[r²SCAN] Zr3NiPt2ZnGa2 (space group Amm2): real part of the dielectric constant at a wavelength of 633 nm = 4.5, imaginary part of the dielectric function at 633 nm = 28
[r²SCAN] Y4Mn7Ge6 (space group Im-3m): average net Bader charge per Y atom = 1.57 e, average net Bader charge per Mn atom = 0.15 e, average net Bader charge per Ge atom = -1.22 e
[r²SCAN] Na2GeIr2S6 (space group C2/m): number of 4s electrons per germanium atom in filled states = 1.4, mean energy of the filled germanium 4s states measured from the valence band edge = -8.37 eV, number of 4p electrons per germanium atom in filled states = 2.1, number of 5d electrons per iridium atom in filled states = 7.5, mean energy of the filled iridium 5d states measured from the valence band edge = -2.34 eV, number of 3p electrons per sulfur atom in filled states = 4.6
[r²SCAN] FeSbTe (space group Pmn2_1): DOS at E_F with SOC = 0.14 per eV per atom
[HSE] CaLa2SnO6 (space group R-3): theoretical E_g (direct) = 6.11 eV, theoretical E_g^SOC = 5.79 eV, theoretical lowest direct energy gap with spin–orbit effects = 6.11 eV
[r²SCAN+rVV10] Au2GaTe3 (space group Cc) (remark: metallic, and in good metals electrons carry most of the heat): ratio of bulk modulus to shear modulus = 4.14, longitudinal sound velocity = 3.15 km s⁻¹, shear-wave speed c_s = 1.35 km s⁻¹, average elastic wave velocity v_m = 1.52 km s⁻¹, Debye temperature θ_D = 147 K, κ_L,min = 0.34 W/(m K)
[r²SCAN+rVV10 shifted to the HSE06 gap] C13H16ClNOS (space group P-1): direct absorption edge (α = 1 μm⁻¹) = 4.45 eV, theoretical optical absorption onset relative to E_g = 0.00 eV, direct absorption edge (α = 10 μm⁻¹) = 4.48 eV, direct optical absorption coefficient α at λ = 589 nm = 0.00 per μm, ideal solar cell efficiency for a 0.5 μm thick absorber with direct absorption only = 0.0 %
[r²SCAN] Sr3RhTiO7 (space group I4mm): bulk elastic modulus = 153 GPa
[HSE] Ca2AgN (space group Cmcm): theoretical bandgap = 0.00 eV
[r²SCAN] ZrCoPdZn (space group F-43m): theoretical bandgap = 0.00 eV
[HSE] Sm2Te3 (space group Pnma) (remark: 4f levels left out): theoretical bandgap = 0.38 eV; vs experiment: band gap 0.7 eV
[r²SCAN] La2SnF8 (space group C2/m): theoretical direct band gap deformation potential ∂E_g,dir/∂ln V = -0.95 eV, K = 60.4 GPa
[r²SCAN] Zr4SbN2S (space group P-6m2): width of the hyperbolic region = 0.00 eV, mean imaginary part of the interband dielectric function from 800 to 2500 nm = 37
[r²SCAN] TiPdPtZn (space group F-43m): unscreened plasma energy of the conduction electrons = 4.23 eV, lowest plasmon excitation energy = 12.39 eV, −ε′/ε″ (633 nm) = 0.11, absorptance averaged over the solar spectrum in the opaque limit = 43 %, visible light transmittance of a 10 nm film = 35 %, mean imaginary part of the interband dielectric function from 800 to 2500 nm = 45
[r²SCAN+rVV10] Li3IBr2 (space group Imm2): V/N = 26.8 Å^3/atom
[r²SCAN] CoRh2Ir (space group I4/mmm): average net Bader charge per Co atom = 0.51 e, average net Bader charge per Rh atom = -0.09 e, average net Bader charge per Ir atom = -0.32 e